First-principles data

According to r2SCAN+rVV10, quasi-harmonic to first order, rhombohedral Rb<sub>4</sub>BeP<sub>2</sub> (R-3m) has a mean linear thermal expansion at 300 K by r2SCAN of 24.2 10⁻⁶/K and a mean Grüneisen parameter at 300 K by r2SCAN of 1.18.

At the r2SCAN, quasi-harmonic to first order level, rhombohedral ScZrN<sub>2</sub> (R-3m) shows a mean linear thermal expansion at 300 K by r2SCAN of 6.8 10⁻⁶/K, a mean linear thermal expansion from 300 to 1000 K by r2SCAN of 8.1 10⁻⁶/K, a mean Grüneisen parameter at 300 K by r2SCAN of 1.70 and a thermal pressure coefficient at 300 K by r2SCAN of 4.68 MPa/K.

At the r2SCAN, quasi-harmonic to first order level, LaThP2 (R-3m) shows a mean linear thermal expansion at 300 K by r2SCAN of 7.4 10⁻⁶/K, a mean linear thermal expansion from 300 to 1000 K by r2SCAN of 7.8 10⁻⁶/K, a mean Grüneisen parameter at 300 K by r2SCAN of 1.40 and a thermal pressure coefficient at 300 K by r2SCAN of 2.07 MPa/K.

According to r2SCAN, quasi-harmonic to first order, monoclinic BaSc<sub>2</sub>Si<sub>3</sub>O<sub>10</sub> (P2<sub>1</sub>/m) has a mean linear thermal expansion at 300 K by r2SCAN of 5.3 10⁻⁶/K, a mean linear thermal expansion from 300 to 1000 K by r2SCAN of 6.6 10⁻⁶/K, a mean Grüneisen parameter at 300 K by r2SCAN of 0.80 and a thermal pressure coefficient at 300 K by r2SCAN of 1.79 MPa/K.

According to r2SCAN, quasi-harmonic to first order, CuAu-ordered CuInS2 (P-4m2) has a mean linear thermal expansion at 300 K by r2SCAN of 9.3 10⁻⁶/K, a mean linear thermal expansion from 300 to 1000 K by r2SCAN of 10.1 10⁻⁶/K, a mean Grüneisen parameter at 300 K by r2SCAN of 1.13, a thermal pressure coefficient at 300 K by r2SCAN of 2.02 MPa/K, a thermal expansion along a at 300 K by r2SCAN of 9.6 10⁻⁶/K and a thermal expansion along b at 300 K by r2SCAN of 9.6 10⁻⁶/K.

At the r2SCAN, quasi-harmonic to first order level, Fe5Co4Si3 (P3m1) shows a mean linear thermal expansion at 300 K by r2SCAN of 9.3 10⁻⁶/K, a mean linear thermal expansion from 300 to 1000 K by r2SCAN of 10.5 10⁻⁶/K, a mean Grüneisen parameter at 300 K by r2SCAN of 1.86 and a thermal pressure coefficient at 300 K by r2SCAN of 6.28 MPa/K.

According to r2SCAN, quasi-harmonic to first order, rhombohedral NaLaS<sub>2</sub> (R-3m) has a mean linear thermal expansion at 300 K by r2SCAN of 19.3 10⁻⁶/K, a mean Grüneisen parameter at 300 K by r2SCAN of 1.46 and a thermal pressure coefficient at 300 K by r2SCAN of 2.22 MPa/K.

At the r2SCAN, quasi-harmonic to first order level, Na3Tb(BO3)2 (P212121) shows a mean linear thermal expansion at 300 K by r2SCAN of 6.9 10⁻⁶/K, a mean Grüneisen parameter at 300 K by r2SCAN of 0.53, a thermal pressure coefficient at 300 K by r2SCAN of 1.25 MPa/K, a thermal expansion along a at 300 K by r2SCAN of 28.4 10⁻⁶/K, a thermal expansion along b at 300 K by r2SCAN of 33.4 10⁻⁶/K and a thermal expansion along c at 300 K by r2SCAN of -41.0 10⁻⁶/K.

Experimentally, V2O5 (Pmmn) has a linear thermal expansion coefficient of 17.2 10⁻⁶/K (303 to 902 K, X-ray powder diffraction). At the r2SCAN, quasi-harmonic to first order level, high-pressure δ-V<sub>2</sub>O<sub>5</sub> shows a mean linear thermal expansion at 300 K by r2SCAN of 8.3 10⁻⁶/K, a mean linear thermal expansion from 300 to 1000 K by r2SCAN of 9.5 10⁻⁶/K, a mean Grüneisen parameter at 300 K by r2SCAN of 1.03 and a thermal pressure coefficient at 300 K by r2SCAN of 2.95 MPa/K.

According to r2SCAN, quasi-harmonic to first order, tetragonal KLaF<sub>4</sub> (P4/mmm) has a mean linear thermal expansion at 300 K by r2SCAN of 20.8 10⁻⁶/K, a mean Grüneisen parameter at 300 K by r2SCAN of 1.54 and a thermal pressure coefficient at 300 K by r2SCAN of 3.35 MPa/K.

At the r2SCAN, quasi-harmonic to first order level, TaRe (Pm-3m) shows a mean linear thermal expansion at 300 K by r2SCAN of 4.6 10⁻⁶/K, a mean linear thermal expansion from 300 to 1000 K by r2SCAN of 4.8 10⁻⁶/K and a mean Grüneisen parameter at 300 K by r2SCAN of 1.66.

At the r2SCAN, quasi-harmonic to first order level, tetragonal TaOsAl (P4/nmm) shows a mean linear thermal expansion at 300 K by r2SCAN of 6.3 10⁻⁶/K, a mean linear thermal expansion from 300 to 1000 K by r2SCAN of 6.7 10⁻⁶/K, a mean Grüneisen parameter at 300 K by r2SCAN of 1.79 and a thermal pressure coefficient at 300 K by r2SCAN of 4.45 MPa/K.

According to r2SCAN, quasi-harmonic to first order, monoclinic K<sub>2</sub>Sr<sub>2</sub>ThO<sub>5</sub> (C2/m) has a mean linear thermal expansion at 300 K by r2SCAN of 13.5 10⁻⁶/K, a mean linear thermal expansion from 300 to 1000 K by r2SCAN of 14.4 10⁻⁶/K, a mean Grüneisen parameter at 300 K by r2SCAN of 1.39 and a thermal pressure coefficient at 300 K by r2SCAN of 2.90 MPa/K.

According to r2SCAN, quasi-harmonic to first order, Heusler HoPd2In has a mean linear thermal expansion at 300 K by r2SCAN of 16.3 10⁻⁶/K, a mean linear thermal expansion from 300 to 1000 K by r2SCAN of 16.5 10⁻⁶/K, a mean Grüneisen parameter at 300 K by r2SCAN of 2.61 and a thermal pressure coefficient at 300 K by r2SCAN of 5.66 MPa/K.

At the r2SCAN, quasi-harmonic to first order level, trigonal BaCu<sub>2</sub>S<sub>2</sub> (P-3m1) shows a mean linear thermal expansion at 300 K by r2SCAN of 25.3 10⁻⁶/K, a mean Grüneisen parameter at 300 K by r2SCAN of 2.62 and a thermal pressure coefficient at 300 K by r2SCAN of 5.10 MPa/K.

At the r2SCAN, quasi-harmonic to first order level, K3Sm(BO3)2 (Pnma) shows a mean linear thermal expansion at 300 K by r2SCAN of 16.3 10⁻⁶/K, a mean Grüneisen parameter at 300 K by r2SCAN of 1.40, a thermal pressure coefficient at 300 K by r2SCAN of 2.81 MPa/K, a thermal expansion along a at 300 K by r2SCAN of 24.7 10⁻⁶/K, a thermal expansion along b at 300 K by r2SCAN of -5.7 10⁻⁶/K and a thermal expansion along c at 300 K by r2SCAN of 30.0 10⁻⁶/K.

According to r2SCAN, quasi-harmonic to first order, tetragonal LaRhSi<sub>3</sub> (I4mm) has a mean linear thermal expansion at 300 K by r2SCAN of 9.6 10⁻⁶/K, a mean linear thermal expansion from 300 to 1000 K by r2SCAN of 10.4 10⁻⁶/K, a mean Grüneisen parameter at 300 K by r2SCAN of 1.65 and a thermal pressure coefficient at 300 K by r2SCAN of 3.45 MPa/K.

In the lab, BP (zinc blende, F-43m) shows a linear thermal expansion coefficient of 3.2 10⁻⁶/K (300 K, single-crystal XRD plus neutron powder diffraction). At the r2SCAN, quasi-harmonic to first order level, wurtzite BP shows a mean linear thermal expansion at 300 K by r2SCAN of 3.1 10⁻⁶/K, a mean linear thermal expansion from 300 to 1000 K by r2SCAN of 5.0 10⁻⁶/K and a mean Grüneisen parameter at 300 K by r2SCAN of 0.73.

At the r2SCAN, quasi-harmonic to first order level, orthorhombic TaNiSi (Pnma) shows a mean linear thermal expansion at 300 K by r2SCAN of 7.2 10⁻⁶/K, a mean linear thermal expansion from 300 to 1000 K by r2SCAN of 7.9 10⁻⁶/K, a mean Grüneisen parameter at 300 K by r2SCAN of 1.80 and a thermal pressure coefficient at 300 K by r2SCAN of 5.03 MPa/K.

According to r2SCAN, quasi-harmonic to first order, Li2ZrF6 (P-31m) has a mean linear thermal expansion at 300 K by r2SCAN of 22.7 10⁻⁶/K, a mean Grüneisen parameter at 300 K by r2SCAN of 1.32 and a thermal pressure coefficient at 300 K by r2SCAN of 4.11 MPa/K.